HSE06 run on Ba2H3I (P-3m1) finished: computed largest Eg near the Fermi energy = 3.170 eV, computed ε(lowest unoccupied) − ε(highest occupied) = 3.170 eV
B3PW91 run on Cu2HgI4 (P-42m) (remark: doubtful) finished: computed largest Eg near the Fermi energy = 1.702 eV [lab value: Cu2HgI4 (I-42m): band gap 1.96 eV (film, optical measurement)]
B3LYP run on MgSc2MoO6 (R3), Bi substituting for Mg, 1 in 4 (remark: doubtful) finished: computed largest Eg near the Fermi energy = 2.062 eV
r2SCAN run on Ga2Se2Te (I41md), Bi incorporated on the Te sublattice, 1/6 substitution finished: computed largest Eg near the Fermi energy = 0.870 eV, computed ε(lowest unoccupied) − ε(highest occupied) = 0.870 eV
HLE17 run on Na2CdSTe (P3m1), Hg substituting for Cd, 1 in 9 finished: computed largest Eg near the Fermi energy = 1.880 eV, computed ε(lowest unoccupied) − ε(highest occupied) = 1.880 eV
HSE06 run on Pb8Se3Te5 (P2/m), Bi substituting for Te (site 1 of 3), 1 in 10 finished: computed largest Eg near the Fermi energy = 0.602 eV, computed ε(lowest unoccupied) − ε(highest occupied) = 0.000 eV
HSE06 run on ordered In0.2Ga0.8N (Cm), neutral H in an interstitial position, 30-site supercell finished: computed largest Eg near the Fermi energy = 2.074 eV, computed ε(lowest unoccupied) − ε(highest occupied) = 0.000 eV [lab value: In0.2Ga0.8N (alloy, P63mc): band gap 2.66 eV (film, 45 nm, band-edge photoluminescence peak)]
PBEsol run on LiScRhSb (F-43m), neutral Rh-on-Li antisite, 64-atom cell (remark: doubtful) finished: computed largest Eg near the Fermi energy = 0.296 eV
HSE06 run on intermetallic Rb2CaMgBi2 (P-4m2), neutral Rb-on-Ca antisite, 24-site supercell finished: computed largest Eg near the Fermi energy = 0.460 eV, computed ε(lowest unoccupied) − ε(highest occupied) = 0.000 eV, net magnetic moment of the simulation cell (spin only) = 1 μ_B, highest spin moment of any atom = 0.147 μ_B
HSE06 run on InGa3PAs3 (Pmm2), Si incorporated on the Ga sublattice (next to 3 As and 1 P), 1/12 substitution finished: computed largest Eg near the Fermi energy = 1.071 eV, computed ε(lowest unoccupied) − ε(highest occupied) = 0.000 eV
PBEsol run on SrTiSi2O7 (Cmcm), Fe substituting for Ti, 1 in 4 (remark: doubtful) finished: computed largest Eg near the Fermi energy = 0.780 eV
BEEF-vdW run on CdIn2SeTe3 (P1), neutral vacant In site (site 1 of 2), 35-site supercell (remark: doubtful) finished: computed largest Eg near the Fermi energy = 0.392 eV
PBEsol run on wurtzite CdTe (P63mc), neutral Cu interstitial, 36-atom cell finished: computed largest Eg near the Fermi energy = 0.584 eV, computed ε(lowest unoccupied) − ε(highest occupied) = 0.000 eV [lab value: CdTe (P63mc): band gap 1.47 eV (film, UV-Vis absorption)]
LDA run on Sr2CdAsSb (Cmc21) finished: computed largest Eg near the Fermi energy = 0.225 eV, computed ε(lowest unoccupied) − ε(highest occupied) = 0.225 eV
r2SCAN+rVV10 run on WMo3Se4Te4 (Pmm2), neutral vacant Se site (next to 3 Mo), 24-site supercell finished: computed largest Eg near the Fermi energy = 0.225 eV, computed ε(lowest unoccupied) − ε(highest occupied) = 0.225 eV
LDA run on barium scandium gold oxide (Ba2ScAuO6) (Fm-3m) finished: computed largest Eg near the Fermi energy = 1.301 eV, computed ε(lowest unoccupied) − ε(highest occupied) = 1.301 eV